Calculated properties

compound  space group  system  observed  theory  remark  result
RuAu  P-6m2  -  -  PET-MAD-S 1.6 (machine-learned potential)  -  G_H 38.50 GPa; E_Hill 108.8 GPa; C11 249.4 GPa; C12 204.7 GPa; C13 174.7 GPa; C33 275.3 GPa
HfTaVC₂  R3m  -  -  SevenNet-0 (machine-learned potential)  -  G_H 68.97 GPa; E_Hill 188.7 GPa; C11 349.5 GPa; C12 166.3 GPa; C13 197.6 GPa; C33 316.8 GPa
ordered K₂Te₀.₇₅Se₀.₂₅  Pm3̄m  -  -  PBEsol+D3(BJ)  -  G_H 7.80 GPa; E_Hill 20.83 GPa; maximum phonon frequency at Γ (simulation cell) 162.5 1/cm; mixing enthalpy with respect to Fm3̄m K₂Te and Fm3̄m K₂Se 6.051 meV/atom; Poisson's ratio from the Hill-averaged bulk and shear moduli 0.335; longitudinal wave velocity of the polycrystalline aggregate 3.398 km/s
InGaAlP3  P3m1  -  -  GFN1-xTB (tight binding)  -  G_H 33.78 GPa; E_Hill 87.39 GPa; C11 119.7 GPa; C12 46.48 GPa; C13 41.98 GPa; C33 135.6 GPa
sodium hydrogen fluoride (NaHF₂)  I4/mcm  -  -  PET-OMAD-S (machine-learned potential)  -  G_H 19.10 GPa; E_Hill 48.93 GPa; C11 74.73 GPa; C12 40.52 GPa; C13 13.47 GPa; C33 60.34 GPa
BeZnSe2  R3m  -  -  GGA-PBEsol  -  G_H 37.31 GPa; E_Hill 95.31 GPa; C11 123.9 GPa; C12 44.99 GPa; C13 39.72 GPa
ε-titanium dihydride  I4/mmm  -  -  PET-MAD-S 1.6 (machine-learned potential)  doubtful: it relaxed to a cell whose proportions differ from the given one's by over 8%  G_H 24.87 GPa; E_Hill 69.64 GPa; C11 156.6 GPa; C12 82.95 GPa; C13 107.8 GPa; C33 137.1 GPa
Heusler YCu2In  Fm-3m  -  -  PET-OMAD-S (machine-learned potential)  -  G_H 36.76 GPa; E_Hill 97.12 GPa; C11 128.1 GPa; C12 71.54 GPa; C44 43.81 GPa; Poisson's ratio from the Hill-averaged bulk and shear moduli 0.321
rock-salt potassium bromide  -  -  shear modulus = 7.94 GPa (rock salt, 293 K, Hill average of single-crystal constants, resonance), Young's modulus = 26.9 GPa (cubic, single crystal), C11 = 34.5 GPa (NaCl type, single crystal, 298 K), C12 = 5.8 GPa (NaCl type, single crystal, 298 K, adiabatic), C44 = 5.05 GPa (single crystal, 293 K, ultrasonic)  GGA-PBE  -  G_H 7.50 GPa; E_Hill 18.99 GPa; C11 30.44 GPa; C12 5.07 GPa; C44 5.20 GPa
chalcopyrite zinc tin diarsenide  -  -  Young's modulus = 97.7 GPa  GGA-PBEsol  -  G_H 31.98 GPa; E_Hill 81.64 GPa; C11 88.37 GPa; C12 47.22 GPa; C13 46.55 GPa; C33 90.60 GPa
RbO  P6₃/mmc  -  -  GGA-PBEsol  -  G_H 12.00 GPa; E_Hill 31.51 GPa; C11 60.70 GPa; C12 44.12 GPa; C13 14.46 GPa
indium(III) nitride (InN)  -  +2.4% uniaxial strain along [11-20]  -  GGA-PBEsol  -  G_H 54.31 GPa; E_Hill 143.1 GPa; E(ε) − E(0) 3.892 meV/atom; uniaxial normal stress (compression negative) 3.537 GPa; Poisson's ratio from the Hill-averaged bulk and shear moduli 0.317; longitudinal wave velocity of the polycrystalline aggregate 5.424 km/s
stishovite (SiO2)  P42/mnm  at 16 GPa  SiO2 (P42/mnm) at ambient pressure: C12 = 199 GPa (single crystal, Brillouin scattering); SiO2 (stishovite (rutile structure), P42/mnm) at ambient pressure: shear modulus = 220 GPa (298 K, isotropic average), C11 = 453 GPa (298 K), C13 = 203 GPa (298 K); SiO2 (stishovite, P42/mnm): Young's modulus = 536.16 GPa (298 K, isotropic aggregate average from single-crystal elastic constants); SiO2 (stishovite, P42/mnm) at ambient pressure: C33 = 775 GPa (Brillouin scattering)  PET-OMAD-S (machine-learned potential)  -  G_H 226.6 GPa; E_Hill 561.4 GPa; C11 499.2 GPa; C12 293.5 GPa; C13 224.7 GPa; C33 770.6 GPa
Na₂IF  P4/mmm  -  -  GGA-PBEsol  -  G_H 11.43 GPa; E_Hill 29.08 GPa; maximum phonon frequency at Γ (simulation cell) 257.8 1/cm; Poisson's ratio from the Hill-averaged bulk and shear moduli 0.272; longitudinal wave velocity of the polycrystalline aggregate 3.403 km/s; transverse sound velocity v_t of the polycrystalline aggregate 1.905 km/s
BaCd₃F₈  Pm3̄m  -  -  DFT-LDA  -  G_H 26.07 GPa; E_Hill 72.37 GPa; maximum phonon frequency at Γ (simulation cell) 408.2 1/cm; Poisson's ratio from the Hill-averaged bulk and shear moduli 0.388; longitudinal wave velocity of the polycrystalline aggregate 4.783 km/s; transverse sound velocity v_t of the polycrystalline aggregate 2.045 km/s
Zr2NbCN2  I4mm  -  -  PET-OMAD-S (machine-learned potential)  -  G_H 145.9 GPa; E_Hill 365.8 GPa; C11 429.1 GPa; C12 212.7 GPa; C13 106.7 GPa; C33 515.1 GPa
marcasite-type OsP2  Pnnm  -  -  DFT-LDA  -  G_H 168.7 GPa; E_Hill 408.2 GPa; Poisson's ratio from the Hill-averaged bulk and shear moduli 0.210; longitudinal wave velocity of the polycrystalline aggregate 6.877 km/s; transverse sound velocity v_t of the polycrystalline aggregate 4.167 km/s
WVSi₄  P4/mmm  -  -  PET-OMAD-S (machine-learned potential)  -  G_H 152.7 GPa; E_Hill 363.0 GPa; C11 329.7 GPa; C12 134.6 GPa; C13 93.15 GPa; C33 454.6 GPa
table salt (NaCl)  -  -  shear modulus = 14.5 GPa (rock salt, 300 K, Hill average of measured single-crystal elastic constants, Brillouin scattering), Young's modulus = 40 GPa (rock salt), C11 = 49 GPa (NaCl structure, 298 K, adiabatic), C12 = 11.23 GPa (4.2 K), C44 = 12.6 GPa (rocksalt, single crystal, adiabatic)  GGA-PBEsol  -  G_H 15.28 GPa; E_Hill 38.33 GPa; C11 55.34 GPa; C12 11.31 GPa; C44 11.92 GPa
RbO₃Cl  R3m  -  -  GGA-PBEsol  -  G_H 9.75 GPa; E_Hill 24.43 GPa; C11 38.89 GPa; C12 12.95 GPa; C13 12.11 GPa
InPS₄  I4̄  -  C11 = 43.8 GPa (Brillouin scattering), C12 = 9.02 GPa (Brillouin scattering), C13 = 23.8 GPa (Brillouin scattering)  GGA-PBEsol  -  G_H 12.65 GPa; E_Hill 31.61 GPa; C11 36.64 GPa; C12 4.86 GPa; C13 19.35 GPa
Hf3AlB8  P6/mmm  -  -  PET-OMAD-S (machine-learned potential)  -  G_H 178.6 GPa; E_Hill 424.8 GPa; C11 523.1 GPa; C12 86.30 GPa; C13 126.3 GPa; C33 350.4 GPa
ordered CsI₀.₅Cl₀.₅  P4/mmm  -  -  DFT-LDA  -  G_H 11.18 GPa; E_Hill 28.11 GPa; Poisson's ratio from the Hill-averaged bulk and shear moduli 0.257; longitudinal wave velocity of the polycrystalline aggregate 2.693 km/s; transverse sound velocity v_t of the polycrystalline aggregate 1.540 km/s; Θ_D (elastic) 151.9 K
w-boron nitride  -  at 4 GPa  BN (cubic, F-43m) at ambient pressure: shear modulus = 405 GPa (polycrystal, 298 K, binderless sintered, grain size 2-12 um); BN (α, P63/mmc) at ambient pressure: Young's modulus = 33.73 GPa (ceramic, 298 K, hot-pressed, perpendicular to pressing direction)  GGA-PBEsol  -  G_H 396.3 GPa; E_Hill 894.5 GPa; C11 976.1 GPa; C12 151.0 GPa; C13 68.89 GPa